HSE06@PBE predicts that a two-dimensional (2D) nanosheet of 1T-HfSe2 (3L) has an IP of 5.9 eV.
DFT (LDA) gives VSn4S10 [#12] a net magnetic moment μ of 0.1 μ_B/atom.
DFT-HSE06 predicts that a two-dimensional (2D) nanosheet of SnGeO4 has an IP of 9.7 eV.
SevenNet-l3i5 (machine-learned potential) predicts that neutral antisite Sb on the Te sublattice (site 2 of 5) in BiSb3SeTe5 [#8] (30-atom supercell, referenced to the pure elements) (remark: doubtful: it includes the strain energy of another functional's geometry) has a formation enthalpy of 0.4 eV.
DFT-r2SCAN predicts that a two-dimensional (2D) nanosheet of WS2 [#194] (2L) has a CBM depth below vacuum of 3.9 eV. Experimentally, WS2 (R3m) has an electron affinity of 3.62 eV (film, 1 layer, inverse photoemission with UPS).
r2SCAN+D3(BJ) gives HfZrSe2Te2 [#10] a lattice parameter a of 6.580 Å, a lattice constant b of 3.873 Å, a c lattice constant of 6.691 Å, a calculated density of 6.659 g/cm³, an average nearest-neighbor distance of 2.744 Å and an angle between the a and c axes of the conventional cell of 93.03 deg.
DFT-PBEsol gives baddeleyite-type TiO2(010) (film thickness 7.3 Å) an IP of 5.7 eV. When TiO2 (phase not stated) is measured, the ionisation energy is 7.3 eV.
SevenNet-l3i5 (machine-learned potential) gives the (010) surface of Ni5CuAl6 [Cmmm] (12.2 Å film) a surface formation energy of 1.5 J m⁻².
DFT-PBE predicts that the (11-20) surface of FePd [P-6m2] (4.1 Å film) has a DOS within ~0.2 eV of EF of 1.134 states/eV per atom, a degree of spin polarisation around EF of -65.70 % and a largest local magnetic moment (spin contribution) of 3.094 μ_B.
PET-OMat-S (machine-learned potential) predicts that fcc Co(110) (film thickness 11.2 Å) has a surface formation energy of 2.5 J m⁻². In the lab, Co (Fm-3m) shows a mean surface energy of 2.282 J/m² (high temperature, near melting point).
PBE+D3(BJ) gives a neutral Sn-on-Cu antisite in SnCuO2 [P4mm] (32-atom cell) a DOS within ~0.4 eV of EF of 0.343 states/eV per atom.
DFT-PBEsol gives MgMn6Sn5Ge [P6mm] a DOS within ~0.4 eV of EF of 0.610 states/eV per atom, a degree of spin polarisation around EF of -24.91 %, a largest local magnetic moment (spin contribution) of 2.314 μ_B and a mixing enthalpy with respect to P6/mmm MgMn6Sn6 and P6/mmm MgMn6Ge6 of 38.26 meV atom⁻¹.
DFT-PBEsol predicts that Ga4Al2Sb3N3 [#6] has a calculated E_gap of 0.0 eV.
DFT-PBE predicts that ZnHg4S5 [#22] has a calculated E_gap of 0.0 eV.
DFT-PBEsol predicts that a neutral Li monovacancy (site 2 of 2) in Li2TaNbO6 [#146] (cell size N_atoms = 40) has a mean radial shift ⟨Δr⟩ of the defect's first neighbours (negative if inward) of 0.104 Å and a maximum host-atom displacement of 0.129 Å.
optB86b-vdW predicts that Li2ZnSi3(11-20) [#156] (film thickness 8.1 Å) has a DOS within ~0.2 eV of EF of 0.274 states/eV per atom.